DFT results

When Ca7GdF16 [P-6m2] is calculated with r2SCAN meta-GGA, the enthalpy of formation is -3.96 eV atom⁻¹.
When Na26Li2Mg24RhBi25 [P4] is calculated with r2SCAN+rVV10, the enthalpy of formation is -0.48 eV atom⁻¹.
We ran r2SCAN+rVV10 on Ca8(OH)14Te·H2O [P1] and found that its enthalpy of formation is -1.94 eV atom⁻¹.
We ran r2SCAN meta-GGA on NaTi2(AsO4)3 [R-3] and found that its enthalpy of formation is -2.10 eV atom⁻¹.
We ran r2SCAN meta-GGA on Y2Ir [Pnnm] and found that its enthalpy of formation is -0.72 eV atom⁻¹.
We ran r2SCAN+rVV10 on MgPo [F-43m] and found that its enthalpy of formation is -0.73 eV atom⁻¹.
When In8W7Se22 [P-6] is calculated with r2SCAN meta-GGA, the enthalpy of formation is -0.60 eV atom⁻¹.
When Be7Al2P2S4Cl6 [C222] is calculated with r2SCAN+rVV10, the enthalpy of formation is -1.25 eV atom⁻¹.
We ran r2SCAN meta-GGA on MnCo2NiAl4 [R-3m] and found that its enthalpy of formation is -0.46 eV atom⁻¹.
We ran r2SCAN meta-GGA on Y2SiO4S [Pbcm] and found that its enthalpy of formation is -3.34 eV atom⁻¹.
When Mg3Zn7Te2O16 [C2221] is calculated with r2SCAN meta-GGA, the enthalpy of formation is -1.82 eV atom⁻¹.
We ran r2SCAN meta-GGA on ordered W0.5Mo0.5O3 [Pc] and found that its enthalpy of formation is -2.18 eV atom⁻¹.
Measurements on RhAl (Pm-3m) find a formation enthalpy of -212.7 kJ/mol (powder, direct synthesis calorimetry). When RhAl [P213] is calculated with r2SCAN meta-GGA, the enthalpy of formation is -0.98 eV atom⁻¹.
When PbSc23Se24S24 [P1] is calculated with r2SCAN meta-GGA, the enthalpy of formation is -1.63 eV atom⁻¹.
We ran r2SCAN meta-GGA on Mn15Ge5C4 [P4/m] and found that its enthalpy of formation is -0.11 eV atom⁻¹.
When TaIr7 [P-6m2] is calculated with r2SCAN meta-GGA, the enthalpy of formation is -0.31 eV atom⁻¹.